DFT results

Formula	Symmetry	Case	Functional	Atomic volume [Å^3/atom]	experiment
Ti2AgIn	No. 123	-	DFT (PBEsol)	17.4	-
GeBi4Te7	P-3m1	-1.6% uniaxial strain along [11-20]	rVV10	34.6	-
TaZrWMo	No. 99	-	PET-OMat-S (machine-learned potential)	17.8	-
CuYSe2	No. 156	-	DFT (PBEsol)	25.4	-
Sn4SSe2Te	P2/m	-	DFT (r2SCAN)	27.9	-
Mg2Hf2Ti	I4/mmm	-	MACE-MPA-0 (machine-learned potential)	21.1	-
Au3VS3Se	No. 160	-	DFT (r2SCAN)	25.4	-
Y2Co3Ge	No. 166	-	DFT (PBEsol)	15.1	-
uzonite (tetraarsenic pentasulfide)	-	2 GPa	PET-MAD-S 1.6+D3(BJ) (machine-learned potential)	22.8	As4S5 (P21/m) at ambient pressure: volume = 25.17 Å³/atom (diffraction)
scheelite-type BaMoO4	I41/a	+0.75% biaxial strain in the (001) plane	vdW-DF	18.2	unstrained BaMoO4 (I41/a): volume = 16.67 Å³/atom (298 K, diffraction)
CsK4CuO2Se	No. 123	-0.75% [001] uniaxial strain	PBEsol+D3	28.0	-
Sc2CuAgSe4	No. 8	1.5 GPa	SevenNet-l3i5+D3(BJ) (machine-learned potential)	20.8	-
rock-salt AlP	Fm-3m	-	hybrid DFT (HSE06)	15.9	-
Sr4Sn2Si3Ge	No. 8	-	DFT (PBEsol)	26.3	-
CaHe2SnF6	No. 225	-	PET-MAD-S 1.6 (machine-learned potential)	15.3	-
LaIr2Zn2B	P4/mmm	-	HSE12s	16.5	-
BeZnS2	P-4m2	-	OFR2	16.7	-
InB3N4	No. 6	-	hybrid DFT (HSE06)	8.6	-
B2PSb	R3m	-	DFT (r2SCAN)	14.8	-
NaGeSb	P63mc	-	r2SCAN+SOC	27.9	-
rock salt cadmium oxide	-	-0.8% [001] uniaxial strain	r2SCAN-L	13.3	unstrained CdO (Fm-3m): volume = 12.95 Å³/atom (diffraction)
Sr2Au2PSb	No. 38	-	rev-vdW-DF2	26.1	-
CdZn3Te3Se	No. 25	-	MACE-MPA-0 (machine-learned potential)	29.8	-
K2HgSiSe4	No. 121	-	HISS	27.6	-